Calculated properties

A (110) slab of CoGaGe in F-43m, cubic (7.9 Å film) was studied in HSE06, where its calculated electronic band gap equals 0.00 eV.
A (010) slab of InAl2N3 in Cc, monoclinic (9.7 Å film) was studied in HSE06, where its calculated electronic band gap equals 2.55 eV.
A (100) slab of Pb2SeTe in Pmn2_1, orthorhombic (11.1 Å film) was studied in HSEsol (remark: doubtful: the cells may differ in a second way, such as a distortion that only some of them made, so their differences needn't come from the stated change), where its calculated electronic band gap equals 0.95 eV. When bulk PbSe0.5Te0.5 (alloy, Fm-3m) is measured, the band gap is 0.3 eV (300 K, optical gap).
Within r²SCAN, Y4CoAg in C2/c, monoclinic is found to have a calculated electronic band gap of 0.00 eV.
Within PBEsol, a (101) slab of Au2ZnAt4 in I-42m, tetragonal (5.7 Å film) is found to have a calculated electronic band gap of 2.13 eV.
A (110) film of Mg4Ag5Zn (about 9 Å thick, with Cd for the outermost Mg) was studied in HSE06, where its calculated electronic band gap equals 0.00 eV.
A (110) slab of ZrIr2Zn in Fm-3m, cubic (8.9 Å film) was studied in HSE06, where its calculated electronic band gap equals 0.00 eV.
Within HSE06, the (101) surface of Sc5PtNi4 in P4/mmm (9.3 Å film) is found to have a calculated electronic band gap of 0.00 eV.
Within r²SCAN, GaAlN2 in Pna2_1, orthorhombic is found to have a calculated electronic band gap of 3.59 eV.
A (010) slab of Ca2ZrSnS6 in P2_1/c, monoclinic (10.5 Å film) was studied in PBE0@PBE, where its calculated electronic band gap equals 2.52 eV.
Cs2NiPo2 in Immm, orthorhombic was studied in GAM, where its calculated electronic band gap equals 0.22 eV.
SrInSnH in P3m1, trigonal was studied in r²SCAN0, where its calculated electronic band gap equals 1.58 eV.
Within HSEsol, a (010) slab of BeHg4Te5 in Cm, monoclinic (4.5 Å film) is found to have a calculated electronic band gap of 2.14 eV.
Within BEEF-vdW, PtCo2CuRuAl5 in Cm, monoclinic is found to have a calculated electronic band gap of 0.00 eV.
A (110) slab of TaOsSb in F-43m, cubic (8.7 Å film) was studied in HSE06, where its calculated electronic band gap equals 0.38 eV.
A (001) slab of Sc3GeS2 in Immm, orthorhombic (16.7 Å film) was studied in HSE06, where its calculated electronic band gap equals 0.00 eV.
A (100) slab of Zr2Ta2WC5 in C2/m, monoclinic (13.8 Å film) was studied in HSE06, where its calculated electronic band gap equals 0.00 eV.
A (100) slab of LaNi9In2 in P4/mbm, tetragonal (12.3 Å film) was studied in r²SCAN+rVV10, where its calculated electronic band gap equals 0.00 eV.
InGaSe2 in P-1, triclinic was studied in HSE12s, where its calculated electronic band gap equals 0.41 eV.
Within HISS, HfTaNb in I4mm, tetragonal is found to have a calculated electronic band gap of 0.00 eV.
A (100) slab of MgLaSn in P4/nmm, tetragonal (13.8 Å film) was studied in HSE06, where its calculated electronic band gap equals 0.00 eV.
The (110) surface of Ag4CuAl3 in P2/m (9.8 Å film) was studied in HSE06, where its calculated electronic band gap equals 0.00 eV.
SnSi8C in Cm, monoclinic was studied in HSE06, where its calculated electronic band gap equals 0.00 eV.
Within r²SCAN, the (010) surface of ScAsTe in Pnma (9.7 Å film) is found to have a calculated electronic band gap of 0.00 eV.
Within r²SCAN+rVV10, a sheet of ZnS2C2O6F6 in R-3, rhombohedral (2 layers) is found to have a calculated electronic band gap of 6.69 eV.
A (010) slab of Ti2Pd3 in Cmcm, orthorhombic (7.0 Å film) was studied in HSE06, where its calculated electronic band gap equals 0.00 eV.
A (100) slab of NbW4 in C2/m, monoclinic (19.4 Å film) was studied in r²SCAN+SOC, where its calculated electronic band gap equals 0.00 eV.
A (11-20) slab of SrNiGe2 in R-3m, rhombohedral (6.0 Å film) was studied in HSE06, where its calculated electronic band gap equals 0.00 eV.
Y4GaScN6 in C2/m, monoclinic was studied in HSE06, where its calculated electronic band gap equals 1.56 eV.
A (110) slab of SrCa4S5 in C2/m, monoclinic (11.4 Å film) was studied in HSE06, where its calculated electronic band gap equals 2.91 eV.
Within HSE06, Pb4SnSe4Te in Cm, monoclinic is found to have a calculated electronic band gap of 0.63 eV. Measurements on Pb4SnSe4Te (alloy, Fm-3m) find a band gap of 0.14 eV (300 K, handbook value).
KHfTe2 in R3m, rhombohedral was studied in HSE06, where its calculated electronic band gap equals 0.00 eV.